Calculated properties

With HSE06, we obtain for ordered Sn0.2Ge0.8 (101) in I4_1/a (9.9 Å film, hydrogen-capped) a computed electronic band gap of 1.52 eV.

Calculations on a sheet of WMoS3Se in C2/m (3 layers) with HSE06+D3(BJ) yield a computed electronic band gap of 1.49 eV.

Calculations on KHSe3 in P-1 with HSE06 yield a computed electronic band gap of 1.55 eV.

Calculations on Ti3GaC in C2/m with HSE06 yield a computed electronic band gap of 0.00 eV.

Calculations on Ni6CuAgSnPb11 in Pm with HISS yield a computed electronic band gap of 0.00 eV.

With HSE06, we obtain for a (11-20)-oriented film of barium hexafluorotitanate (BaTiF6) (about 7 Å thick) a computed electronic band gap of 7.00 eV.

With optPBE-vdW, we obtain for the (11-20) facet of SrNiCuSi (strontium nickel copper silicide) in R3m (4.0 Å film) a computed electronic band gap of 0.00 eV.

Calculations on GeTiO4 in Pmmm with HSE06 yield a computed electronic band gap of 3.18 eV.

With HSE06, we obtain for TiRu4Si2Ge in Pmmm a computed electronic band gap of 0.00 eV.

With PBEsol, we obtain for intermetallic Sr4ZnIn3 (110) in P4/mmm (11.1 Å film) a computed electronic band gap of 0.00 eV.

Calculations on the (100) facet of EuIr2Si2 (europium iridium silicide) in I4/mmm (6.1 Å film) with PBEsol yield a computed electronic band gap of 0.00 eV. Experimentally, bulk EuIr2Si2 (I4/mmm) has a band gap of 0 eV (a metal, no gap).

Calculations on ordered Al2Se0.5S2.5 in Cm with HSE06+D3(BJ) yield a computed electronic band gap of 3.24 eV.